Computed values

Task: estimate the GW (G0W0 from PBE) result for tetragonal lanthanum oxyfluoride [P4/nmm] (remark: doubtful).
Answer: theoretical band gap 7.38 eV

Task: estimate the HSE06@PBE result for In2Al8P5Sb5 [Cm] (+4.5% uniaxial strain along [010], other dimensions held).
Answer: theoretical band gap 1.26 eV

Task: estimate the LDA (VWN) result for WNb3S8 [P-6m2].
Answer: theoretical band gap 0.00 eV

Task: estimate the mBJ result for quartz-type germanium dioxide.
Answer: theoretical band gap 5.91 eV
As measured, GeO2 (P3221) has a band gap of 6.6 eV (hexagonal, quartz type).

Q: What does HSE06 give for Hg3SSe2 [P-3m1]?
A: The theoretical band gap is 0.00 eV.

Task: estimate the GW (G0W0 from PBE) result for yttrium niobate (YNbO4) [P-4m2].
Answer: theoretical band gap 2.77 eV
As measured, YNbO4 (monoclinic fergusonite, C2/c) has a band gap of 4.55 eV (powder, UV-vis diffuse reflectance).

Task: estimate the HSE06@PBE result for a sheet of BiInS3.
Answer: theoretical band gap 2.52 eV

Task: estimate the optB88-vdW result for LiMgBi [P4/nmm].
Answer: theoretical band gap 0.00 eV
Measurements on LiMgBi (antifluorite type, F-43m) find a band gap of 0.4 eV.

Q: What does HSE06 give for ordered Cd0.5Zn0.5WO4 [P2] ((100) plane strained biaxially by +3%)?
A: The theoretical band gap is 4.26 eV.

Task: estimate the PW91 result for double perovskite Cs2AgInBr6 [Fm-3m] (at 1.5 GPa).
Answer: theoretical band gap 0.00 eV
Measurements on Cs2AgInBr6 (Fm-3m) at ambient pressure find an optical gap of 2.36 eV (powder, diffuse reflectance).

Q: What does PBEsol give for TiTaNb2Ru4 [Amm2] (6 GPa)?
A: The theoretical band gap is 0.00 eV.

Q: What does GW (G0W0 from PBEsol) give for SnSi5C6 [R3]?
A: The theoretical band gap is 3.16 eV.

Q: What does LDA+U give for TiSiO4 [P63mc]?
A: The theoretical band gap is 4.27 eV.

Q: What does PBE give for Zr2N2O [Cc]?
A: The theoretical band gap is 2.06 eV.

Q: What does PBE give for Ti4Mo2CN [P-3m1] (2 GPa)?
A: The theoretical band gap is 0.00 eV.

Task: estimate the GW (G0W0 from LDA) result for CdI2-type magnesium iodide ([1-100], [11-20] shear strain component = +3.38%).
Answer: theoretical band gap 4.96 eV